compound & symmetry & system & theory & remark & result & experiment \\
\hline
Cd$_{4}$S$_{2}$SeTe & No. 6 & - & DFT (PBEsol) & - & lowest optical phonon at the zone centre (negative if imaginary) 23.77 cm⁻¹ & - \\
CMoNRu & No. 186 & - & revTPSS & doubtful: it includes the strain energy of another functional's geometry & formation energy 0.20 eV per atom & - \\
BaHgTe2 & R-3m & - & PET-MAD-S 1.6 (machine-learned potential) & - & lowest optical phonon at the zone centre (negative if imaginary) 45.28 cm⁻¹ & - \\
AsMnNa & No. 129 & ε$_{biax}$ = +1.2% in the (110) plane & TASK & - & largest spin moment on one atom 4.032 μB & unstrained AsMnNa (tetragonal Cu2Sb-type, P4/nmm): ordered moment = 4 μB (powder, for Mn, neutron diffraction) \\
O$_{6}$SnSr$_{2}$Ti & No. 87 & +2% axial strain in the [110] direction & rigid-ion Morse (force field) & doubtful & volume 12.8 Å³ per atom & - \\
AgBiClSb & No. 160 & external pressure of 1 GPa & PBE+D3(BJ) & - & mean electron effective mass 0.25 electron masses & - \\
beta-N$_{4}$Si$_{3}$ & - & external pressure of 5 GPa & WC & - & hole mass (harmonic mean over directions) 0.991 m_e & - \\
AsBGaSb & No. 156 & - & DFT (r2SCAN) & - & formation energy 0.15 eV per atom & - \\
zinc blende BeSe & No. 216 & - & hybrid DFT (HSE06) & - & calculated band gap 3.48 eV & band gap = 4.2 eV \\
AsGa$_{3}$InP$_{3}$ & No. 8 & ε$_{biax}$ = -3% in the (001) plane & DFT (PBEsol) & - & lattice constant a 12.71 Å; lattice constant b 3.837 Å; lattice constant c 7.013 Å; density 4.829 g/cm³; mean distance to the nearest neighbour 2.352 Å; shortest distance from Ga to its first shell of neighbours 2.309 Å & - \\
B2 AlPd & - & +1.6% [110] uniaxial strain, lateral dimensions fixed & DFT (PBEsol) & - & mean distance to the nearest neighbour 2.635 Å; shortest distance from Pd to its first shell of neighbours 2.635 Å; longest distance from Pd to its first shell of neighbours 2.663 Å & - \\
O$_{3}$SnZn$_{2}$ & No. 156 & - & DFT (PBE) & - & formation energy -1.22 eV per atom & - \\
KNO$_{3}$ & No. 160 & - & HSE06@PBE & - & calculated smallest direct gap 5.080 eV & - \\
HfSeTe & - & 2D sheet, lattice parameters set to WSeTe values & DFT (PBE) & - & density of states within about 0.2 eV of the Fermi level 0.923 states/eV per atom & - \\
AgMo$_{2}$Pt & No. 25 & +2% axial strain in the [001] direction & DFT-LDA & - & volume 15.1 Å³ per atom & - \\
Ga$_{5}$InN$_{6}$ & No. 10 & - & WC & - & calculated band gap 0.00 eV & - \\
MnPtNi6 & P4/mmm & - & PET-OMat-S (machine-learned potential) & - & shear modulus (Hill average) 85.03 GPa; Young's modulus (Hill average) 220.9 GPa; elastic constant C11 251.3 GPa; elastic constant C12 154.6 GPa; elastic constant C13 146.5 GPa; elastic constant C33 250.7 GPa & - \\
Ir$_{2}$P & No. 225 & - & DFT (r2SCAN) & without LO-TO splitting & highest zone-center phonon frequency 325 cm⁻¹ & - \\
S & No. 154 & - & r2SCAN+D3(BJ) & - & mean electron effective mass 1.33 electron masses & - \\
AuIn4 & Ccce & +2% biaxial strain in the (010) plane, other dimensions held & DFT (r2SCAN) & - & mean distance to the nearest neighbour 2.888 Å; shortest distance from Au to its first shell of neighbours 2.888 Å; longest distance from Au to its first shell of neighbours 2.895 Å & - \\
LaLuY2O6 & P3m1 & -1.5% biaxial strain in the (0001) plane & MACE-MPA-0 (machine-learned potential) & - & energy relative to the unstrained cell 5.078 meV/atom; mean in-plane stress, positive in tension -3.922 GPa & - \\
Ge$_{2}$Lu & No. 65 & ε$_{biax}$ = -1% in the (100) plane & SevenNet-l3i5 (machine-learned potential) & doubtful: it relaxed to a cell whose proportions differ from the given one's by over 8% & volume 20.1 Å³ per atom & - \\
InTe & - & sheet & DFT (r2SCAN) & - & electron affinity 3.78 eV & - \\
zinc blende CuO & - & - & PET-MAD-S 1.6 (machine-learned potential) & - & volume 11.2 Å³ per atom & CuO (C2/c): volume = 9.85 Å³/atom (diffraction) \\
GdY2N3 & P-3m1 & - & MS2 & - & largest spin moment on one atom 6.848 μB & - \\
3R-CuLaO$_{2}$ & - & - & DFT (r2SCAN) & - & formation energy -2.48 eV per atom & - \\
tetragonal O$_{3}$W & No. 129 & - & GLLB-SC & doubtful & mean electron effective mass 0.37 electron masses & O3W (P21/c): electron mass = 0.9 m_e (298 K, approximate value) \\
Mg2CdZnO4 & Pm & -1.6% biaxial strain in the (001) plane & revPBE+D3(BJ) & doubtful & hole mass (harmonic mean over directions) 0.910 m_e & - \\
Mo3ReS8 & #25 & (010)-plane biaxial strain: -4.5% & PBE+D3(BJ) & - & calculated band gap 0.00 eV & - \\
WMo3S6Se2 & Pmm2 & - & HSE06@PBE & - & calculated band gap 1.35 eV & - \\
NbO$_{6}$SnSr$_{2}$ & No. 123 & - & DFT (PBEsol) & - & density of states within about 0.2 eV of the Fermi level 0.406 states/eV per atom & - \\
NbZr2HfO8 & P-4m2, No. 115 & - & DFT (PBEsol) & - & volume 10.8 Å³ per atom & - \\